{"compound": "MnLiNaO₃", "space_group": "No. 12", "method": "r2SCAN+U", "theoretical electronic band gap [eV]": 2.40}
{"compound": "Al₃BP₄O₁₆", "space_group": "No. 82", "method": "DD-r2SCANH", "theoretical electronic band gap [eV]": 11.00}
{"compound": "NbRbF₆", "space_group": "No. 225", "method": "hybrid DFT (HSE06)", "theoretical electronic band gap [eV]": 7.90}
{"compound": "Be₄MnV", "space_group": "No. 216", "system": "spin polarization neglected", "method": "DFT (r2SCAN)", "theoretical electronic band gap [eV]": 0.00}
{"compound": "NaTl3", "space_group": "Pm-3m", "method": "DFT (r2SCAN)", "theoretical electronic band gap [eV]": 0.00}
{"compound": "Cs2LiVF6", "space_group": "I4/mmm", "method": "hybrid DFT (HSE06)", "theoretical electronic band gap [eV]": 3.56}
{"compound": "FeNa₂O₃", "space_group": "No. 15", "method": "r2SCAN+U", "theoretical electronic band gap [eV]": 0.97}
{"compound": "Ni₂CaAs₂", "space_group": "No. 139", "experiment": "band gap 0 eV (a metal, no gap)", "method": "r2SCAN+rVV10", "theoretical electronic band gap [eV]": 0.00}